According to PET-OMAD-S (machine-learned potential), NbVMo2 (F-43m, No. 216) has a lowest zone-centre optic mode frequency (negative when imaginary) of 206.4 cm⁻¹. According to r2SCAN meta-GGA, NbPtGe (P2_1/m, No. 11) has a lowest zone-centre optic mode frequency (negative when imaginary) of 83.43 cm⁻¹. At the vdW-DF3-opt1 level, ScZnCoGa (F-43m, No. 216) shows a lowest zone-centre optic mode frequency (negative when imaginary) of 103.5 cm⁻¹. At the PET-OMat-S (machine-learned potential) level, PdPt7Si4 (I-42m, No. 121) shows a lowest zone-centre optic mode frequency (negative when imaginary) of 78.52 cm⁻¹. According to r2SCAN+rVV10, HfWS2Te2 (P3m1, No. 156) has a lowest zone-centre optic mode frequency (negative when imaginary) of 19.94 cm⁻¹. According to r2SCAN meta-GGA, WIn2SbO8 (Cmmm, No. 65) has a lowest zone-centre optic mode frequency (negative when imaginary) of 102.4 cm⁻¹. At the HSE06 hybrid DFT level, ZnYGaSe2STe (P1, No. 1) (on the lattice of ZnInGaSe2STe) shows a lowest zone-centre optic mode frequency (negative when imaginary) of 48.02 cm⁻¹. At the r2SCAN meta-GGA level, MgMo2Se4 (Fd-3m) (remark: not the ground state) shows a lowest zone-centre optic mode frequency (negative when imaginary) of 76.22 cm⁻¹. According to DFT (PBEsol), SrAgSi3 (I4mm, No. 107) (+2.4% biaxial strain in the (110) plane, other dimensions held) has a lowest zone-centre optic mode frequency (negative when imaginary) of 93.03 cm⁻¹. At the DFT (PBEsol) level, MgO2 (Pa-3) shows a lowest zone-centre optic mode frequency (negative when imaginary) of 217.3 cm⁻¹, a lattice thermal conductivity (κ_xx + κ_yy + κ_zz)/3 at 300 K of 35.61 W/(m·K) and an isotopically pure lattice thermal conductivity κ_pure at 300 K, averaged over x, y and z of 37.66 W/(m·K). According to r2SCAN meta-GGA, PtCu2Zn3 (P4/mmm) (on the lattice of PtAu2Zn3) has a lowest zone-centre optic mode frequency (negative when imaginary) of 46.95 cm⁻¹. At the r2SCAN meta-GGA level, InGaAl2P2Sb2 (P2) (+1.2% biaxial strain in the (001) plane) shows a lowest zone-centre optic mode frequency (negative when imaginary) of 62.31 cm⁻¹. According to r2SCAN meta-GGA, Mg3N2 (P6_3/mmc, No. 194) (-1.5% biaxial strain in the (0001) plane) has a lowest zone-centre optic mode frequency (negative when imaginary) of 141.6 cm⁻¹. At the r2SCAN+D4 level, Mg2CdZn3Te6 (P3m1, No. 156) (+2.4% biaxial strain in the (0001) plane) shows a lowest zone-centre optic mode frequency (negative when imaginary) of 22.38 cm⁻¹, a mean electronic dielectric constant ε_∞ of 6.764 and an isotropically averaged refractive index n(λ → ∞) of 2.601. At the DFT (PBEsol) level, CaIn2S3O (Cm, No. 8) (on the lattice of CaBi2S3O) shows a lowest zone-centre optic mode frequency (negative when imaginary) of -41.21 cm⁻¹. At the DFT (PBEsol) level, Bi2O2Se (I4/mmm, No. 139) (-1.5% biaxial strain in the (110) plane) shows a lowest zone-centre optic mode frequency (negative when imaginary) of 57.78 cm⁻¹, a lattice thermal conductivity (κ_xx + κ_yy + κ_zz)/3 at 300 K of 3.550 W/(m·K), a lattice contribution to the thermal conductivity normal to the c axis at 300 K of 4.353 W/(m·K), a κ_L,c(300 K) of 1.945 W/(m·K) and an isotopically pure lattice thermal conductivity κ_pure at 300 K, averaged over x, y and z of 3.587 W/(m·K). In experiments on unstrained Bi2O2Se (I4/mmm), the thermal conductivity is 1 W/(m K) (polycrystal, 295 K, measured total). In experiments on unstrained Bi2O2Se (I4/mmm), the thermal conductivity is 1.74 W/(m K) (single crystal, in the basal plane, 300 K, frequency-domain thermoreflectance) and the thermal conductivity is 0.92 W/(m K) (single crystal, along c, 300 K, frequency-domain thermoreflectance). According to DFT (PBEsol), BaZnTe2O7 (Ama2, No. 40) (-1% biaxial strain in the (001) plane) has a lowest zone-centre optic mode frequency (negative when imaginary) of 52.07 cm⁻¹. At the r2SCAN meta-GGA level, CrGeF6 (R-3, No. 148) (remark: doubtful: this method may have relaxed the cell to another structure than the given one) shows a lowest zone-centre optic mode frequency (negative when imaginary) of 101.5 cm⁻¹. At the SevenNet-l3i5 (machine-learned potential) level, YPtSn (P6_3mc, No. 186) shows a lowest zone-centre optic mode frequency (negative when imaginary) of 62.11 cm⁻¹. According to r2SCAN meta-GGA, KNa2Au3P2 (R-3m, No. 166) (+4.5% shear strain between [1-100] and [0001]) has a lowest zone-centre optic mode frequency (negative when imaginary) of 27.82 cm⁻¹. According to MACE-MPA-0+D3(BJ) (machine-learned potential), YNbO4 (P2/c) has a lowest zone-centre optic mode frequency (negative when imaginary) of 134.7 cm⁻¹. According to DFT (PBEsol), RhPdCuAl (F-43m, No. 216) (+2% biaxial strain in the (111) plane) has a lowest zone-centre optic mode frequency (negative when imaginary) of 161.5 cm⁻¹. At the DFT (PBEsol) level, Co2SbAsS2 (P2_1, No. 4) shows a lowest zone-centre optic mode frequency (negative when imaginary) of 123.5 cm⁻¹. At the DFT (PBEsol) level, KCe2FeO6 (R-3, No. 148) shows a lowest zone-centre optic mode frequency (negative when imaginary) of 74.20 cm⁻¹.